DFT results

Sc2InGaS6 (scandium indium gallium sulfide) [Cm]; DFT-PBEsol (remark: without LO-TO splitting); highest Γ-point phonon frequency: 404 cm-1
intermetallic Cu2CoPtAl4 [Cmmm]; r2SCAN+rVV10 (remark: doubtful: it includes the strain energy of another functional's geometry); ΔEf: -0.53 eV atom⁻¹
B2 VRu [Pm-3m]; DFT-PBEsol (remark: without LO-TO splitting); highest Γ-point phonon frequency: 90 cm-1
In2Ga2P3Sb [Cmm2], Imm2 order; PBE0 (remark: doubtful: it includes the strain energy of another functional's geometry); energy per atom referenced to the Amm2 atomic arrangement: -3.640 meV/atom
WMoSSe3 [P3m1], (0001) plane strained biaxially by -2.25%, remaining dimensions unchanged; GFN1-xTB (tight binding); electron effective mass m*: 0.65 mₑ
Gd2Cd6Si3 (gadolinium cadmium silicide) [P-62m]; PBE+U; largest on-site spin moment: 6.940 Bohr magnetons
Au2Ga3Al3 [P-4m2]; DFT-PBEsol; density ρ: 8.455 g cm⁻³; average nearest-neighbor distance ⟨dNN⟩: 2.827 Å; a: 3.998 Å; lattice parameter c: 8.406 Å; mean Au-site bond distance (CN = 12): 2.876 Å
TaOTe [Pmn2_1]; DFT-PBEsol; cell volume per atom: 17.6 Å³ per atom
PtSeTe [P3m1]; rev-vdW-DF2; cell volume per atom: 22.6 Å³ per atom
TiMoN2 (titanium molybdenum nitride) [P-3m1]; SevenNet-l3i5 (machine-learned potential) (remark: without LO-TO splitting); highest Γ-point phonon frequency: 571 cm-1
Hf2Ge2PI [P4mm]; DFT-PBE (remark: without LO-TO splitting); highest Γ-point phonon frequency: 227 cm-1
Mg5ZnO6 (magnesium zinc oxide) [P4/mmm]; HSEsol; calculated direct band gap: 5.403 eV
PbSiCl6 [P312], strained +0.75% in shear between [11-20] and [0001]; PBE+D3(BJ); average nearest-neighbor distance ⟨dNN⟩: 2.319 Å; shortest Pb–X distance (X in the first shell): 2.884 Å; longest Pb bond length in the first coordination shell: 2.886 Å
Cd7Si [P4/mmm], +1% uniaxial strain along [001]; DFT-PBEsol; cell volume per atom: 20.6 Å³ per atom
SnV4Ge5 [I-4], on the lattice of SnSi4Ge5; DFT-PBEsol; electronic density of states near the Fermi level (within about 0.2 eV): 0.696 states/eV per atom
ordered Sc0.75Al0.25N [R-3m], under uniaxial strain of -1.5% in the [11-20] direction; DFT (LDA); total energy per atom referenced to zero strain: 2.946 meV/atom; uniaxial stress (tension positive): -6.263 GPa
C14 ScFe2 [P63/mmc], spins alternating (11-20) planes; DFT-PBEsol (remark: doubtful); net magnetic moment μ: 0.12 μB/atom; vs observed: ScFe2 (P63/mmc): net moment 0.967 μB/atom (at 4.2 K, by magnetometry)
TaMoS2Se2 [P3m1], +3% biaxial strain in the (0001) plane, other dimensions held; rev-vdW-DF2; total energy per atom referenced to zero strain: 25.66 meV/atom; mean in-plane stress σ∥ (positive = tensile): 6.425 GPa
TaWC2 [R-3m]; SevenNet-l3i5 (machine-learned potential); ΔEf: -0.21 eV atom⁻¹
CaZrCo4Si4 (calcium zirconium cobalt silicide) [C2/m], under uniaxial strain of -2.25% in the [010] direction; DFT-PBEsol (remark: doubtful: the average over energy may be far from the value at the Fermi level itself, and can even change the other way); electronic density of states near the Fermi level (within about 0.2 eV): 0.543 states/eV per atom
ordered Al0.75In0.25N [Pm-3m]; DFT (LDA); density ρ: 5.574 g cm⁻³; average nearest-neighbor distance ⟨dNN⟩: 2.109 Å; a: 4.217 Å; mean Al-site bond distance (CN = 6): 2.109 Å
Ca2Co2O5 [Pbam]; DFT-HSE06; largest on-site spin moment: 1.752 Bohr magnetons
intermetallic Ag5PdSn2 [Pmm2]; r2SCAN+rVV10 (remark: doubtful: it includes the strain energy of another functional's geometry); ΔEf: -0.07 eV atom⁻¹
Li [Im-3m]; DFT (LDA); cell volume per atom: 18.5 Å³ per atom; vs observed: volume 21.61 Å³/atom (293 K, diffraction)
Zr2Ag [I4/mmm], +1% uniaxial strain along [100]; MEAM (force field); cell volume per atom: 21.3 Å³ per atom; vs observed: unstrained Zr2Ag (I4/mmm): volume 21.08 Å³/atom (diffraction)
ordered Ge0.25Si0.75 [P-4m2], +2.4% (100) biaxial strain; DFT-r2SCAN (remark: without LO-TO splitting); highest Γ-point phonon frequency: 481 cm-1; vs observed: Ge0.25Si0.75 (diamond-type random alloy, Fd-3m): highest zone-centre phonon 502 cm⁻¹ (film, 300 K, Raman scattering)
6H-ZnSe [P63mc], +1.5% uniaxial strain along [1-100]; PET-MAD-S 1.6 (machine-learned potential); cell volume per atom: 22.9 Å³ per atom; vs observed: unstrained ZnSe (F-43m): volume 22.55 Å³/atom (diffraction)
MnTi2SnO6 (manganese titanium tin oxide) [R3]; DFT-r2SCAN; net magnetic moment μ: 0.50 μB/atom
titanium orthosilicate [P-42_1m], fixed GeSiO4 cell; MACE-MPA-0 (machine-learned potential); second-order elastic constant C44: 170.0 GPa
indium arsenide, under uniaxial strain of -1% in the [001] direction; PBE+D3(BJ)+SOC; total energy per atom referenced to zero strain: 0.370 meV/atom; uniaxial stress (tension positive): -0.415 GPa
aluminum phosphate [Pnma]; DFT-PBEsol; ΔEf: -2.68 eV atom⁻¹; vs observed: AlPO4 (phase not stated): formation enthalpy -2.994 eV/atom (298 K)
Mg3PCl3 [Pm-3m]; DFT-PBE (remark: doubtful: it includes the strain energy of another functional's geometry); ΔEf: -1.40 eV atom⁻¹